DFT results

[PBE+D3(BJ)] As2P5I3 [Cm], pressure: 2 GPa: first-shell P bond distance (max.) = 2.485 Å, relative change in volume ΔV/V0 = -10.12 %
[SevenNet-0 (machine-learned potential)] Hg2SeTe [P3m1], +3% uniaxial strain along [11-20]: wavenumber of the lowest-lying optical phonon at the Brillouin zone centre (negative if imaginary) = 16.05 cm⁻¹
[PET-OMat-S (machine-learned potential)] MoNb6N7 [R-3m]: wavenumber of the lowest-lying optical phonon at the Brillouin zone centre (negative if imaginary) = -124.4 cm⁻¹
[HSE06@PBE] ordered Sn0.5Ge0.5Se0.5Te0.5, ultrathin sheet (remark: doubtful): electron affinity = 3.94 eV
[PBEsol] ordered CdSe0.5Te0.5 [Cm], (001) in-plane biaxial strain of +1%: first-shell Te bond distance (max.) = 2.834 Å, perpendicular strain ε⊥ along the (001) normal = -0.852 %
[WC] Ni4InBi [F-43m]: calculated band gap = 0.00 eV
[rev-vdW-DF2] CrBr2 [P-3m1]: magnetic moment = 1.33 μB/atom
[MACE-MPA-0 (machine-learned potential)] ordered Hf0.25Zr0.75O2 [Immm] (remark: without LO-TO splitting): ω_max(Γ) = 729 cm⁻¹
[LDA] ordered Ga1.5Al1.5NP2 [Cm]: shortest P–neighbor distance in the first coordination shell = 2.246 Å, first-shell P bond distance (max.) = 2.429 Å
[PBEsol] ordered Cd0.5Hg0.5S0.5Se0.5 [P3m1], uniaxially strained by -0.8% along [0001]: wavenumber of the lowest-lying optical phonon at the Brillouin zone centre (negative if imaginary) = 26.47 cm⁻¹
[PBEsol] MnSbO3 [R3m], (0001) in-plane biaxial strain of -3%: magnetic moment = 0.80 μB/atom
[PBEsol] Mg2PBr [P-6m2]: wavenumber of the lowest-lying optical phonon at the Brillouin zone centre (negative if imaginary) = 65.73 cm⁻¹
[PBE] ordered Sc0.5Al0.5N [C2/m], (010) in-plane biaxial strain of -0.8%: harmonic average of the effective mass of holes over crystal directions = 0.427 m_0, strain energy per atom = 2.281 meV per atom, ⟨σ∥⟩ (tension positive) = -4.206 GPa
[LDA] Ga3AlN3Sb [P3m1], (0001) in-plane biaxial strain of +2%: DOS near EF (about ±0.2 eV) = 0.129 states/eV per atom
[PBEsol] CrMnP2 [Pnnm]: density = 5.940 g cm⁻³, mean nearest-neighbour (NN) spacing = 2.280 Å, a = 5.244 Å, b = 5.783 Å, c = 3.114 Å, average of the 6 shortest interatomic distances from the P site = 2.288 Å
[PBE] ordered Ta0.25Nb0.75C [P-6m2] (remark: doubtful): DOS near EF (about ±0.2 eV) = 0.432 states/eV per atom
[PBE] MnCl2, ultrathin sheet: harmonic average of the effective mass of holes over crystal directions = 1.118 m_0, average in-plane Young's modulus of the sheet = 30.40 N/m, max. atomic spin moment ms = 4.463 Bohr magnetons
[PBEsol] spinel Co3S4: average volume per atom = 13.7 Å3/atom; vs experiment: volume = 14.84 Å³/atom (diffraction)
[MACE-MPA-0 (machine-learned potential)] inverse spinel Cd2SnO4 [Imma]: bulk modulus B = 117 GPa
[PBEsol] Mo7CrN8 [Pmm2]: a = 2.811 Å, b = 11.21 Å, c = 4.869 Å, density = 9.046 g cm⁻³, mean nearest-neighbour (NN) spacing = 2.115 Å, shortest Mo–neighbor distance in the first coordination shell = 2.103 Å
[r2SCAN] GeS, sheet, +2.4% biaxial strain in its plane: electron affinity = 3.22 eV
[PBE+D3(BJ)] Na6PBi [R-3m], (0001) in-plane biaxial strain of +3.6%: strain energy per atom = 11.51 meV per atom, ⟨σ∥⟩ (tension positive) = 2.036 GPa
[PBE] Fe3Pt2Ni5 [C2/m], (001) in-plane biaxial strain of +1.5%: average volume per atom = 12.4 Å3/atom
[PBE+U] EuOs2B2 [Fddd]: heat of formation = -0.21 eV atom⁻¹